Simulation summary

## Co₃VCaB [#191]
DFT-PBE results
cell volume per atom: 12.7 Å^3/atom

## WMoSe2Te2 [P-6m2]
rev-vdW-DF2 results
cell volume per atom: 22.9 Å^3/atom

## AlPdZn₂ [#216]
vdW-DF results
cell volume per atom: 15.4 Å^3/atom

## Ti₂ZrBa₃O₉ [#25], +2% uniaxial strain along [001]
DFT (r2SCAN) results
cell volume per atom: 13.8 Å^3/atom

## GaAlN₂ [#12]
rev-vdW-DF2 results
cell volume per atom: 15.5 Å^3/atom

## Mn₅Zr₅Si₆ [#157]
DFT-PBE results
cell volume per atom: 15.8 Å^3/atom

## TlEuMg [#62]
PBE+U results
cell volume per atom: 30.3 Å^3/atom

## Ba2YNbO6 [Fm-3m], +2% biaxial strain in the (111) plane
LAK results
cell volume per atom: 16.1 Å^3/atom
measured: unstrained Ba2YNbO6 (Fm-3m): volume = 14.99 Å³/atom (diffraction)

## Fe₅La [#191]
vdW-DF-C09 results
cell volume per atom: 14.3 Å^3/atom

## K6IrCrF12 [R-3m], at 4 GPa
DFT-PBE results
cell volume per atom: 16.5 Å^3/atom

## CdPbTe₂ [#187], at 3 GPa
rev-vdW-DF2 results
cell volume per atom: 36.9 Å^3/atom

## VLuN₂F₂ [#115]
PET-MAD-S 1.6 (machine-learned potential) results
cell volume per atom: 11.4 Å^3/atom

## TaLuO₄ [#115]
MACE-MPA-0 (machine-learned potential) results
cell volume per atom: 11.2 Å^3/atom
measured: TaLuO4 (P2/c): volume = 11.92 Å³/atom (diffraction)

## Sn₂Ag₂Li₂Sb₃As [#42], -1.6% biaxial strain in the (100) plane
DFT-PBE results
cell volume per atom: 26.8 Å^3/atom

## CuRh [#187]
DFT-PBEsol results
cell volume per atom: 12.7 Å^3/atom

## Pb₂ScPS₆ [#225], at 4 GPa
vdW-DF2 results
cell volume per atom: 22.6 Å^3/atom

## SnGe₃S₄ [#6], +0.5% uniaxial strain along [100]
optB88-vdW results
cell volume per atom: 23.3 Å^3/atom

## Hf₂CaSnO₆ [#38]
DFT (r2SCAN) results
cell volume per atom: 13.9 Å^3/atom

## GeSi3O8 [P3]
rigid-ion Morse (force field) results
cell volume per atom: 17.6 Å^3/atom

## GaIn₂P₂Sb [#156]
PET-MAD-S 1.6 (machine-learned potential) results
cell volume per atom: 26.7 Å^3/atom

## SnBaSTe [#25]
WC results
cell volume per atom: 33.2 Å^3/atom

## Ru₄CSi₃ [#146]
DFT (r2SCAN) results
cell volume per atom: 12.6 Å^3/atom

## cubic perovskite BaGeO₃, started as C2/m
MACE-MPA-0 (machine-learned potential) results
cell volume per atom: 12.6 Å^3/atom

## NbNaN₂ [#166]
DFT-PBE results
cell volume per atom: 12.1 Å^3/atom